- CdSnF6 [R-3]: revPBE average electron effective mass 0.56 mₑ
- PdNiGe2 [Pmn2_1]: r2SCAN meta-GGA largest Pd–ligand distance in the first coordination shell 2.914 Å
- Li4HfCO6 [C2]: r2SCAN meta-GGA Hf-site bond length averaged over the 3 nearest neighbours 1.944 Å
- PbCl2-type thorium disulfide: GGA-PBEsol calculated bandgap energy 0.74 eV
- ordered Sc0.6In0.4N [I4/mmm]: revTPSS average volume per atom 12.0 Å³/atom
- ordered PbHgSe0.5Te1.5 [Pm]: GGA-PBEsol average volume per atom 33.0 Å³/atom
- calcium plumbate [Pbam]: GGA-PBEsol ρ_calc 6.075 g/cm^3, ⟨d_NN⟩ 2.223 Å, a-axis length 5.824 Å, cell length b 9.750 Å, c-axis lattice parameter 3.382 Å, Ca-site bond length averaged over the 7 nearest neighbours 2.453 Å [experiment: a = 5.832, b = 9.766, c = 3.375 Å (diffraction, on the paper's own axes)]
- ZrTi2N2O [I4mm]: MACE-MPA-0 (machine-learned potential) average volume per atom 10.8 Å³/atom